PBEsol+SOC run on CoPt (Pmma, no. 51) (remark: not the ground state) finished: density of states within about 0.4 eV of the Fermi level = 1.499 states/eV per atom, largest spin moment on one atom = 1.870 μB, largest orbital moment on one atom, in size = 0.058 μB [lab value: CoPt (P4/mmm): ordered moment = 1.7 μB (powder, for Co, neutron diffraction)]
DFT (r2SCAN) run on paramontroseite vanadium(IV) oxide, [001]–[100] shear strain: +3.6% finished: density of states within about 0.4 eV of the Fermi level = 0.415 states/eV per atom, spin polarisation near the Fermi level = 99.93 %, largest spin moment on one atom = 0.924 μB, energy relative to the unstrained cell = 2.116 meV/atom, shear stress = 1.760 GPa
BEEF-vdW run on Ti₆Mn₃TlIn₂ (Cmmm, no. 65) finished: density of states within about 0.4 eV of the Fermi level = 0.686 states/eV per atom, energy of mixing from Ti2MnIn and Ti2MnTl in the P4/mmm structure = 1.540 meV/atom
TM run on Zr₄CO₃ (Pm-3m, no. 221) finished: density of states within about 0.4 eV of the Fermi level = 0.428 states/eV per atom
DFT (LDA) run on FeB-type hafnium monosilicide (Pnma, no. 62) finished: density of states within about 0.4 eV of the Fermi level = 0.286 states/eV per atom
DFT (r2SCAN) run on isoferroplatinum (Pt₃Fe) finished: density of states within about 0.4 eV of the Fermi level = 0.793 states/eV per atom, spin polarisation near the Fermi level = -31.63 %, highest zone-centre vibration of the computed cell = 216.4 cm⁻¹, largest spin moment on one atom = 3.583 μB [lab value: ordered moment = 3.3 μB (Cu3Au type, for Fe, 0 K, saturation moment)]
DFT (PBEsol) run on Cd6Se2Te3S (C2) finished: density of states within about 0.4 eV of the Fermi level = 0.278 states/eV per atom
DFT (PBEsol) run on Zr₂TiCo₆Sn₃ (Immm, no. 71) finished: density of states within about 0.4 eV of the Fermi level = 0.510 states/eV per atom, spin polarisation near the Fermi level = -0.55 %, shear modulus (Hill average) = 82.92 GPa, Young's modulus (Hill average) = 215.1 GPa, highest zone-centre vibration of the computed cell = 246.3 cm⁻¹, largest spin moment on one atom = 1.057 μB
r2SCAN+SOC run on In₂Al₅N₄As₃ (Cm, no. 8), using the In₂Ga₅N₄As₃ cell parameters finished: density of states within about 0.4 eV of the Fermi level = 0.064 states/eV per atom
HISS run on Mg₂Sc₂Ni (Fmmm, no. 69) finished: density of states within about 0.4 eV of the Fermi level = 0.403 states/eV per atom
r2SCAN-L run on spinel MgV₂O₄ (Fd-3m, no. 227), +3% (001) biaxial strain (remark: not the ground state) finished: density of states within about 0.4 eV of the Fermi level = 0.451 states/eV per atom, spin polarisation near the Fermi level = 97.82 %, largest spin moment on one atom = 1.833 μB [lab value: MgV2O4 (Fd-3m): ordered moment = 0.47 μB (for V, the component along c, at a low temperature, by neutron diffraction, on a single crystal)]
hybrid DFT (HSE06) run on TaVN₂ (P321, no. 150) finished: density of states within about 0.4 eV of the Fermi level = 0.173 states/eV per atom